Benchmark for CdMoTeO6 (P-421m)

Density
- calculated, PBE: 5.3 g/cm³
- calculated, r2SCAN: 5.62 g/cm³
- calculated, r²SCAN+rVV10: 5.76 g/cm³
- calculated, r²SCAN+D4: 5.69 g/cm³
- calculated, PBE+D3(BJ): 5.632 g/cm³
- calculated, r²SCAN+U+rVV10: 5.76 g/cm³
- calculated, r²SCAN+D3(BJ): 5.741 g/cm³
- calculated, rev-vdW-DF2: 5.637 g/cm³
- experiment: 5.682 g/cm³ (tetragonal, calculated from X-ray cell)
- experiment: 5.59 g/cm³ (tetragonal, directly measured density)

Lattice constant c
- calculated, r²SCAN0: 9.133 Å
- calculated, PBE0: 9.355 Å
- calculated, HSE06: 9.353 Å
- calculated, r²SCANh: 9.133 Å
- calculated, LDA: 8.754 Å
- calculated, rev-vdW-DF2: 9.058 Å
- calculated, BLYP: 9.9 Å
- calculated, BEEF-vdW: 9.623 Å
- calculated, PBEsol: 8.998 Å
- calculated, r²SCAN+D4: 9.053 Å
- calculated, r2SCAN: 9.128 Å
- calculated, PBE: 9.467 Å
- calculated, vdW-DF-cx: 8.998 Å
- calculated, AM05: 9.249 Å
- experiment: 9.066 Å (tetragonal)
- experiment: 9.059 Å (powder X-ray diffraction)